| formula | space group | case | method | remark | result | measured |
|---|---|---|---|---|---|---|
| SrMg2Pt | R3m | Au substituting for Pt, 1 in 8 | DFT-r2SCAN | - | unit-cell parameter a 4.654 Å; lattice constant c 16.99 Å; doped-site bond distance d_avg, averaged over the 7 nearest neighbours 2.877 Å; relative variation of the volume per atom 0.710 % | - |
| Ta2Pd3 | I4/mmm | - | DFT-r2SCAN | - | unit-cell parameter a 2.821 Å; lattice constant c 19.93 Å; calculated density 14.26 g/cc; average distance from each atom to its closest neighbor 2.786 Å; shortest nearest-neighbor distance 2.777 Å | - |
| CdGaSbTe | R3m | Sn on the Ga site, substitution level 1/7 | DFT-r2SCAN | - | unit-cell parameter a 4.494 Å; lattice constant c 22.40 Å; doped-site bond distance d_avg, averaged over the 4 nearest neighbours 2.903 Å; relative variation of the volume per atom 2.531 % | - |
| FrRbSb3 | Fmmm | - | DFT-r2SCAN | - | unit-cell parameter a 9.607 Å; lattice constant b 11.24 Å; lattice constant c 17.85 Å | - |
| InGaPSb | I2_12_12_1 | - | DFT-r2SCAN | - | unit-cell parameter a 5.988 Å; lattice constant b 6.010 Å; lattice constant c 12.01 Å | - |
| beta-indium(II) selenide | - | Ga on the In site, substitution level 1/16 | r²SCAN+D3(BJ) | - | unit-cell parameter a 4.003 Å; lattice constant c 17.00 Å; doped-site bond distance d_avg, averaged over the 4 nearest neighbours 2.524 Å; relative variation of the volume per atom -1.097 % | - |
| Cd2Zn3Se2Te3 | Cm | Cl on the Se site (next to 3 Cd and 1 Zn), doped with 25% chlorine | DFT-r2SCAN | - | unit-cell parameter a 14.29 Å; lattice constant b 4.358 Å; lattice constant c 10.67 Å; doped-site bond distance d_avg, averaged over the 4 nearest neighbours 2.727 Å; relative variation of the volume per atom 1.669 % | - |
| SnPSe3 | Pc | Te on the Se site (site 6 of 6), doped with 4.17% tellurium | DFT-PBEsol | doubtful: the cells may differ in a second way, such as a distortion that only some of them made, so their differences needn't come from the stated change | unit-cell parameter a 6.890 Å; lattice constant b 7.622 Å; lattice constant c 11.56 Å; relative variation of the volume per atom 1.169 % | - |
| Cd2Zn2STe3 | Pm | Al on the Zn site (next to 4 Te), substitution level 1/8 | DFT-r2SCAN | - | unit-cell parameter a 7.110 Å; lattice constant b 4.399 Å; lattice constant c 7.579 Å; doped-site bond distance d_avg, averaged over the 4 nearest neighbours 2.665 Å; relative variation of the volume per atom 1.269 % | - |
| CuHg2GaS4 | I-42m | - | DFT-r2SCAN | - | unit-cell parameter a 5.546 Å; lattice constant c 11.50 Å; calculated density 6.222 g/cc; average distance from each atom to its closest neighbor 2.372 Å; average distance from S to its 4 nearest neighbors 2.437 Å | - |
| SrIrZnSn | R3m | - | DFT-r2SCAN | - | unit-cell parameter a 4.433 Å; lattice constant c 17.01 Å; calculated density 7.980 g/cc; average distance from each atom to its closest neighbor 2.790 Å; shortest nearest-neighbor distance 2.577 Å | - |
| Ta2GaC MAX phase | P6_3/mmc | O on the C site, substitution level 1/8 | DFT-r2SCAN | - | unit-cell parameter a 3.076 Å; lattice constant c 13.76 Å; doped-site bond distance d_avg, averaged over the 6 nearest neighbours 2.246 Å; relative variation of the volume per atom -0.535 % | - |
| titanium trialuminide | C2/m | - | DFT-r2SCAN | - | unit-cell parameter a 5.035 Å; lattice constant b 2.909 Å; lattice constant c 9.114 Å | - |
| orthorhombic ZnGeN2 | Pna21 | - | DFT-r2SCAN | - | unit-cell parameter a 5.447 Å; lattice constant b 6.425 Å; lattice constant c 5.188 Å | a = 5.467, b = 6.446, c = 5.191 Å (powder XRD, on the paper's own axes) |
| Y2NiZn | Fm-3m | Cu substituting for Ni, 12.5% Cu | DFT-r2SCAN | - | unit-cell parameter a 6.941 Å; doped-site bond distance d_avg, averaged over the 8 nearest neighbours 3.037 Å; relative variation of the volume per atom 0.616 % | - |
| Sc5Ru4In | P4/mmm | - | DFT-r2SCAN | - | unit-cell parameter a 3.232 Å; lattice constant c 16.79 Å; calculated density 7.043 g/cc; average distance from each atom to its closest neighbor 2.775 Å; shortest nearest-neighbor distance 2.694 Å | - |
| Rb2KTeH | P4/mmm | As on the Te site, substitution level 1/8 | DFT-HSE06 | - | unit-cell parameter a 5.602 Å; lattice constant c 5.420 Å; doped-site bond distance d_avg, averaged over the 12 nearest neighbours 3.899 Å; relative variation of the volume per atom -0.341 % | - |
| Sr4AuZn3 | Pmm2 | - | DFT-r2SCAN | - | unit-cell parameter a 4.562 Å; lattice constant b 4.614 Å; lattice constant c 11.73 Å | - |
| VMoO5 | P4/n | Au substituting for Mo, 1 in 4 | DFT-PBEsol | - | unit-cell parameter a 6.543 Å; lattice constant c 4.413 Å; doped-site bond distance d_avg, averaged over the 4 nearest neighbours 2.172 Å; relative variation of the volume per atom -1.637 % | - |
| kesterite-type CZGeS | - | Ag on the Cu site (site 1 of 2), substitution level 1/8 | DFT-r2SCAN | - | unit-cell parameter a 5.337 Å; lattice constant c 10.60 Å; doped-site bond distance d_avg, averaged over the 4 nearest neighbours 2.471 Å; relative variation of the volume per atom 1.893 % | - |
| Hf2TaSnS8 | P3m1 | Sb on the Hf site (site 2 of 2), substitution level 1/8 | r²SCAN+D3(BJ) | - | unit-cell parameter a 3.584 Å; lattice constant c 23.57 Å; doped-site bond distance d_avg, averaged over the 6 nearest neighbours 2.573 Å; relative variation of the volume per atom 0.601 % | - |
| VSn4S5Se5 | P3m1 | - | rVV10 | - | unit-cell parameter a 3.774 Å; lattice constant c 29.44 Å | - |
| Sr4IrO6 | R-3c | Cl on the O site, doped with 8.33% chlorine | DFT-r2SCAN | - | unit-cell parameter a 9.897 Å; lattice constant c 12.21 Å; d_avg (doped site to nearest atom) 2.422 Å; relative variation of the volume per atom 4.839 % | - |
| MgAu5As | P4/mmm | - | DFT-r2SCAN | - | unit-cell parameter a 4.125 Å; lattice constant c 7.646 Å | - |